{"formula": "SrGeF₆ (strontium hexafluorogermanate)", "sg": "R-3m, No. 166", "xc": "HSE", "ΔHf [eV per atom]": -3.2}
{"formula": "Ba2PtSe", "sg": "P4/mmm", "xc": "GGA-PBEsol", "remark": "doubtful", "ε∞ (isotropic average)": 8.345, "average κL at room temperature [W m-1 K-1]": 3.382, "lattice thermal conductivity perpendicular to the c axis at room temperature [W m-1 K-1]": 3.550, "κL,c(300 K) [W m-1 K-1]": 3.045, "isotopically pure lattice thermal conductivity κ_pure at room temperature, averaged over x, y and z [W m-1 K-1]": 3.420, "orientationally averaged refractive index in the long-wavelength limit": 2.889}
{"formula": "InSeS", "sg": "P2₁/c, No. 14", "xc": "HSE", "computed Eg^dir [eV]": 2.418}
{"formula": "Ti2TaMo3", "sg": "Cmm2", "xc": "r²SCAN", "ΔHf [eV per atom]": 0.0}
{"formula": "ordered Cd₀.₂₅Hg₀.₂₅Zn₀.₅S", "sg": "Cm, No. 8", "xc": "r²SCAN", "softest optical mode frequency at q = 0 (negative if unstable) [cm⁻¹]": 26.35, "ε∞ (isotropic average)": 6.100, "orientationally averaged refractive index in the long-wavelength limit": 2.470}
{"formula": "MoAs2", "sg": "Pa-3", "xc": "PBEsol+DMFT", "largest lasting magnetic moment of any d shell in the paramagnetic regime [Bohr magnetons]": 2.035, "largest instantaneous d-electron local moment [Bohr magnetons]": 2.584}
{"formula": "Zn₃Cd₂In₂S₈", "sg": "F222, No. 22", "case": "(001) in-plane biaxial strain of -1.2%", "xc": "r²SCAN", "softest optical mode frequency at q = 0 (negative if unstable) [cm⁻¹]": 40.83}
{"formula": "ZnTe (zinc telluride)", "case": "(111) in-plane biaxial strain of +1.5%", "measured": "unstrained ZnTe (F-43m): band gap = 2.2 eV (approximate)", "xc": "mTASK", "computed Eg^dir [eV]": 2.441}
{"formula": "MnZrF₆ (manganese hexafluorozirconate)", "sg": "R-3, No. 148", "xc": "GGA-PBEsol", "bulk modulus B0 [GPa]": 26}
{"formula": "ordered Pb₂BeS₁.₅Se₁.₅", "sg": "C2/m, No. 12", "xc": "HSE", "computed bandgap energy [eV]": 1.1}
{"formula": "delafossite palladium cobalt oxide", "sg": "R-3m, No. 166", "xc": "r2SCAN+rVV10", "ΔHf [eV per atom]": -1.1}
{"formula": "SnPb₃", "sg": "P-4m2, No. 115", "xc": "HSE", "average DOS within approximately ±0.4 eV of the Fermi level [states/eV per atom]": 0.179, "ω_max(Γ) of the simulation cell [cm⁻¹]": 141.1, "ΔE_mix vs. Fd-3m Sn and Fd-3m Pb [meV atom⁻¹]": 23.38}
{"formula": "NaCl-type tin(II) selenide", "measured": "volume = 27.27 Å³/atom (diffraction)", "xc": "PET-OMAD-S (machine-learned potential)", "volume [A^3/atom]": 26}
{"formula": "Ga2Al3P5", "sg": "Cm", "case": "on the lattice of Ga2Al3As5", "xc": "r²SCAN", "softest optical mode frequency at q = 0 (negative if unstable) [cm⁻¹]": 99.35, "ε∞ (isotropic average)": 8.527, "orientationally averaged refractive index in the long-wavelength limit": 2.920}
{"formula": "YRu", "sg": "P63/mmc", "xc": "optPBE-vdW", "ΔHf [eV per atom]": -0.3}
{"formula": "LaSiAl₃", "sg": "I4mm, No. 107", "case": "in the unit cell of LaGaAl₃", "xc": "DFT-LDA", "average DOS within approximately ±0.2 eV of the Fermi level [states/eV per atom]": 0.397}